Calculated properties

Formula, Space group, Case, Theory, Remark, Result, experiment
orthorhombic NiCrAlO4, "Imma, No. 74", -, PBE+U, -, maximum spin magnetic moment on a single atom 2.940 μB, -
Na4Ti3V2O12, P-3, -, DFT (r2SCAN), -, maximum spin magnetic moment on a single atom 1.040 μB, -
orthorhombic Ca2FePtAs2, "Pmc2_1, No. 26", -, DFT (PBE), -, maximum spin magnetic moment on a single atom 2.110 μB, -
hexagonal MoReSe4, "P-6m2, No. 187", -, rev-vdW-DF2, doubtful, maximum spin magnetic moment on a single atom 0.281 μB, -
CoSi, Pmmn, -, hybrid DFT (HSE06), -, maximum spin magnetic moment on a single atom 0.918 μB, -
FeTaO4, F222, -, mBJ, -, maximum spin magnetic moment on a single atom 4.065 μB, "FeTaO4 (P42/mnm): ordered moment = 2.96 μB (for Fe, 77 K)"
hexagonal BeV2Zn3, "P6_3/mmc, No. 194", -, DFT (PBE), -, maximum spin magnetic moment on a single atom 0.940 μB, -
tetragonal PaCl4, "I4_1/amd, No. 141", -, DFT (r2SCAN), -, maximum spin magnetic moment on a single atom 0.927 μB, -
tetragonal Eu2SrCl6, "P4_2/mnm, No. 136", -, PBE+U, -, maximum spin magnetic moment on a single atom 6.740 μB, -
orthorhombic BaFe2P2I2, "Immm, No. 71", +0.5% strain applied along the [100] axis, DFT (PBEsol), -, maximum spin magnetic moment on a single atom 1.210 μB; E(ε) − E(0) 0.127 meV/atom; uniaxial tensile stress (negative in compression) 0.254 GPa, -
orthorhombic KLaVO4, "Pbcm, No. 57", -, DFT (r2SCAN), -, maximum spin magnetic moment on a single atom 0.940 μB, -
cubic spinel CuCr2O4, -, -, hybrid DFT (HSE06), -, maximum spin magnetic moment on a single atom 2.381 μB, "CuCr2O4 (Fddd): ordered moment = 2.61 μB (for Cr, 2 K, neutron powder diffraction)"